Simulation summary

[r2SCAN] chalcopyrite AgAlSe₂: calculated energy band gap = 1.79 eV [experimental value: band gap 2.55 eV]
[r2SCAN] ScTi3N4 (Pm-3m): mass density = 5.13 g/cc, energy relative to competing phases = 34 meV/atom, atomisation energy per atom = 6.62 eV/atom, total DOS at the Fermi energy = 0.39 per eV per atom
[r2SCAN+rVV10] Cs₂LiLaI₆ (I4/m): calculated min. direct gap = 3.63 eV
[r2SCAN] Zn2BeTe3 (Cc): highest hole effective mass in any crystal direction = 0.613 mₑ, splitting between the top two valence bands at the VBM = 0.01 eV, complexity factor N_v*K* for electrons = 2.6
[r2SCAN+rVV10] ZnSeO3 (R-3): magnetic moment = 0.00 Bohr magnetons per atom
[HSE06] RuOsGe₃ (Pbcn): calculated energy band gap = 1.16 eV
[PBEsol] La5ScAl2 (Amm2): cell volume per atom = 27.8 Å3/atom
[r2SCAN] Y₂(CN₂)₃ (C2/m): magnetic moment = 0.00 Bohr magnetons per atom
[r2SCAN] CsAc2CuTeS3 (Cmcm): cell volume per atom = 32.5 Å3/atom
[r2SCAN] NaTl2ScF6 (Fm-3m) (remark: without LO-TO splitting): maximum zone-center phonon frequency (no LO-TO splitting) = 510 1/cm
[Boltzmann equation in r2SCAN, with Ag's mass set to 197] delafossite AgScO₂ (R3̄m), temperature: 300, grain: 20, mass of: Ag, mass: 197.0: orientation-averaged phonon thermal conductivity at 300 K from the Boltzmann transport equation using r²SCAN and a modified mass for one element = 23.14 W/(m K), largest eigenvalue of κ_lat (r2SCAN, phonon BTE, T = 300 K, one element's mass altered) = 25.69 W/(m K), r2SCAN BTE phonon thermal conductivity κ_ph in the direction of poorest heat conduction at 300 K, with one element assigned a different mass = 21.86 W/(m K), κ_L,max/κ_L,min at 300 K (r²SCAN, BTE, mass of one element modified) = 1.18, mean phonon thermal conductivity of the isotopically pure crystal at 300 K from the Boltzmann transport equation in r2SCAN, with the mass of one element altered = 23.33 W/(m K), mean phonon Γ/ω at 300 K (r2SCAN BTE, atomic mass of one species altered) = 3.6 %
[r2SCAN] Tl₄SnS₃ (I4cm): calculated min. direct gap = 1.08 eV